PET-OMAD-S (machine-learned potential) gives Ga2InB3AsSb5 (Pmm2) a polycrystalline shear modulus in the Voigt-Reuss-Hill approximation of 35.14 GPa, a polycrystalline Young's modulus (Hill) of 90.13 GPa, a maximum zone-centre phonon frequency ω_max of the modelled cell of 518.9 cm-1, a mixing energy relative to Ga2B4AsSb5 and Ga2In4AsSb5 in the Pmm2 structure of 95.51 meV atom⁻¹, an isotropic Poisson ratio (VRH) of 0.282 and a Vickers hardness predicted by an empirical model of 5.306 GPa.
PBEsol predicts that ThIrBi (F-43m) has a polycrystalline shear modulus in the Voigt-Reuss-Hill approximation of 46.43 GPa, a polycrystalline Young's modulus (Hill) of 123.7 GPa, a c11 of 209.2 GPa, a c12 of 78.91 GPa, a c44 of 36.93 GPa and an isotropic Poisson ratio (VRH) of 0.332.
PET-MAD-S 1.6 (machine-learned potential) gives BiSb3Te6 (P2_1/m) a polycrystalline shear modulus in the Voigt-Reuss-Hill approximation of 9.10 GPa, a polycrystalline Young's modulus (Hill) of 23.53 GPa, an isotropic Poisson ratio (VRH) of 0.292, a v_L (polycrystal) of 2.248 km/s, a transverse wave speed c_T in a polycrystalline solid of 1.217 km/s and a Debye temperature from elastic wave velocities of 122.2 K. Experiment gives BiSb3Te6 (alloy, R-3m) a shear modulus of 20 GPa (ultrasonic pulse-echo). Experiment gives Bi0.5Sb1.5Te3 (alloy, R-3m) a Young's modulus of 48 GPa (polycrystal, ball milled, spark plasma sintered, grain size about 0.5 um, PEM) and a Poisson's ratio of 0.24 (polycrystal, zone melted, parallel to growth direction).
SevenNet-l3i5 (machine-learned potential) gives Co2Ni3 (I4/mmm) a polycrystalline shear modulus in the Voigt-Reuss-Hill approximation of 107.9 GPa, a polycrystalline Young's modulus (Hill) of 277.8 GPa, a c11 of 407.6 GPa, a c12 of 82.06 GPa, a c13 of 167.3 GPa and a c33 of 310.5 GPa. Measurements on Co0.4Ni0.6 (alloy, Fm-3m) find a Young's modulus of 199.07 GPa (film, electrodeposited).
PET-OMat-S (machine-learned potential) gives MgPdAuZn (F-43m) a polycrystalline shear modulus in the Voigt-Reuss-Hill approximation of 18.56 GPa, a polycrystalline Young's modulus (Hill) of 52.60 GPa, a c11 of 107.2 GPa, a c12 of 104.3 GPa, a c44 of 55.06 GPa and an isotropic Poisson ratio (VRH) of 0.417.
PET-OMAD-S (machine-learned potential) gives WRh2 (Pnma) a polycrystalline shear modulus in the Voigt-Reuss-Hill approximation of 122.4 GPa, a polycrystalline Young's modulus (Hill) of 322.2 GPa, an isotropic Poisson ratio (VRH) of 0.316, a v_L (polycrystal) of 5.451 km/s, a transverse wave speed c_T in a polycrystalline solid of 2.828 km/s and a Debye temperature from elastic wave velocities of 390.1 K.
PBEsol predicts that Au2Bi3 (P6_3/mmc) has a polycrystalline shear modulus in the Voigt-Reuss-Hill approximation of 8.05 GPa, a polycrystalline Young's modulus (Hill) of 23.37 GPa, a c11 of 91.73 GPa, a c12 of 82.39 GPa, a c13 of 67.82 GPa and a c33 of 106.1 GPa.
MACE-MPA-0 (machine-learned potential) predicts that Sr6Te3S2Se (C2) has a polycrystalline shear modulus in the Voigt-Reuss-Hill approximation of 23.58 GPa, a polycrystalline Young's modulus (Hill) of 58.12 GPa, a maximum zone-centre phonon frequency ω_max of the modelled cell of 185.8 cm-1, a mixing energy relative to Sr6S5Se and Sr6Te5Se in the C2/m structure of 32.23 meV atom⁻¹, an isotropic Poisson ratio (VRH) of 0.233 and a v_L (polycrystal) of 3.944 km/s.